{"formula": "CdPbF6", "sg": "R-3", "case": "on the lattice of MgPbF6", "xc": "PBEsol+D3", "computed bandgap energy [eV]": 2.06}
{"formula": "t-hafnium oxide", "expt.": "HfO2 (phase not stated): band gap 5.6 eV (approximate, gate dielectric)", "xc": "r2SCAN meta-GGA", "computed bandgap energy [eV]": 5.29}
{"formula": "YScGe2O7", "sg": "C2", "case": "-2.4% biaxial strain in the (001) plane", "xc": "HSE06 hybrid DFT", "computed bandgap energy [eV]": 6.15}
{"formula": "4H-tin disulfide", "expt.": "band gap 2.22 eV (4-layer polytype, optical absorption)", "xc": "DD-RSH-CAM", "computed bandgap energy [eV]": 2.40}
{"formula": "Mg2CdZnO4", "sg": "P-4m2", "xc": "r2SCAN meta-GGA", "computed bandgap energy [eV]": 1.82}
{"formula": "Ag2HgGeTe4", "sg": "I-4", "case": "-1.5% biaxial strain in the (001) plane", "xc": "B1WC", "computed bandgap energy [eV]": 0.47}
{"formula": "InGa5As6", "sg": "P3m1", "case": "on the lattice of InGa5P6", "xc": "r2SCAN+SOC", "computed bandgap energy [eV]": 0.74}
{"formula": "Rh2PdAuNi4Ge4", "sg": "I4mm", "case": "+0.8% biaxial strain in the (001) plane", "xc": "v2-sregTM", "computed bandgap energy [eV]": 0.00}